Calculated properties

crystal	symmetry	method	result	measured
orthorhombic ZrSi2	Cmcm, No. 63	DFT (PBE)	cell volume per atom 16.8 Å³/atom	volume 16.71 Å³/atom (diffraction)
tetragonal Mn7SiO12	I4_1/acd, No. 142	revPBE	cell length a 9.609 Å; unit cell dimension c 18.842 Å	a = 9.371, c = 18.847 Å (braunite, X-ray diffraction)
B2 MgAg	Pm-3m	rVV10	cell volume per atom 18.6 Å³/atom	volume 17.64 Å³/atom (diffraction)
farringtonite Mg3(PO4)2	-	HSE06+D3	enthalpy of formation -2.79 eV/atom	formation enthalpy -3780.7 kJ/mol (298 K)